Calculated properties

Formula  Symmetry  System  Functional  Remark  Mean atomic volume [Å3/atom]  experiment
Ti$_4$C$_2$AsP  P$\bar{6}$m2  -  PBEsol  -  12.6  -
Y$_4$PAsBiSb  P2/m  -  r2SCAN  -  27.0  -
Pt$_2$RhAl  P4/mmm  -  optB86b-vdW  -  14.5  -
AuB  P-3m1  -  PET-OMAD-S (machine-learned potential)  -  12.2  -
HgAsP  P3m1  -  PBEsol  -  23.8  -
Mg3BN3  P4/mmm  -  MS0  -  10.6  Mg3BN3 (P63/mmc): volume = 12.46 Å³/atom (diffraction)
IrNiCu  I4mm  -  AM05  -  12.0  -
RbKLi$_2$Se$_2$  P4mm  -3% (110) biaxial strain  LDA  -  22.4  -
CsSrCl3  P4/mbm  -  r2SCAN  -  35.6  -
MgZn$_2$O$_3$  P$\bar{3}$m1  -  r2SCAN  -  9.6  -
aluminum orthophosphate (AlPO$_4$)  I$\bar{4}$  -  LDA  -  15.1  AlPO4 (P3221): volume = 12.88 Å³/atom (298 K, diffraction)
MoTaW$_4$  Cmmm  -  HSE06  -  16.1  -
LaYGa2  Amm2  -  PBEsol  -  25.1  -
In$_2$GaP$_3$  P3m1  -  MACE-MPA-0 (machine-learned potential)  -  24.8  -
Ti$_4$InC$_2$As  P$\bar{6}$m2  -  r2SCAN  -  14.2  -
Ag$_3$AlGa$_2$O$_6$  C2/m  uniaxial strain ∥ [001]: +2%  MS1  -  11.8  -
Cr$_4$C$_5$  I4/m  -  r2SCAN  -  8.7  -
KCaI$_2$Br  Cmcm  -  PBEsol  -  36.2  -
CdPd$_5$As  P4/mmm  -  HSE06  -  16.1  -
LaTi2Zn4  I4/mmm  -  SOGGA  -  17.1  -
HfGe  Pnma  -  PBEsol  -  17.8  -
Mn<sub>3</sub>MgSeSTe<sub>2</sub>  Pm  -  LDA  not the ground state  26.3  -
strontium sulphide (SrS)  P6$_3$/mmc  -  PBEsol  -  27.0  SrS (Fm-3m): volume = 27.14 Å³/atom (diffraction)
Cu2SiSe3  Imm2  at 2 GPa  optB88-vdW  -  21.5  -
Be5Se2Te3  I-4m2  at 3 GPa  PBEsol  -  19.1  -
MgZn$_2$S$_3$  I$\bar{4}$m2  -  PBEsol  -  20.3  -
Ag2ZnGeTe4  I-4  -  HISS+SOC  -  30.4  -
AgTl$_3$P$_2$Se$_2$  P$\bar{4}$m2  -  r2SCAN  -  28.5  -
RbGaH$_4$  F$\bar{4}$3m  -  PBEsol  -  17.0  -
wurtzite magnesium selenide  -  uniaxial strain ∥ [1$\bar{1}$00]: +2.25%  PET-OMat-S+D3(BJ) (machine-learned potential)  -  26.0  -
In$_4$NPAs$_2$  R3m  -  GFN1-xTB (tight binding)  -  24.5  -
Ag2InGaTe4  I-42m  -  r2SCAN  -  32.3  -